Computed values

formula & symmetry & case & lab value & functional & result \\
\hline
B2 VRu & Pm-3m & - & a = 3.003 Å (polycrystal, X-ray diffraction) & DFT (r2SCAN) & lattice constant a 2.990 Å; density 9.441 g/cm³; mean distance to the nearest neighbour 2.590 Å \\
corundum V$_{2}$O$_{3}$ & - & under biaxial strain of -2% in the (10-10) plane & unstrained V2O3 (R-3c): ordered moment = 1.2 μB (for V) & DFT (r2SCAN) & density of states within about 0.2 eV of the Fermi level 0.396 states/eV per atom; spin polarisation near the Fermi level 100 %; largest spin moment on one atom 1.638 μB \\
3R-NbS$_{2}$ & R3m, rhombohedral & strained +4.5% in shear between [11-20] and [0001] & - & HSE12s & density of states within about 0.2 eV of the Fermi level 0.792 states/eV per atom; mean Fermi velocity 2.565 10⁵ m/s \\
CoNiGeSi3 & R3m & - & - & DFT (PBEsol) & formation energy -0.46 eV/atom \\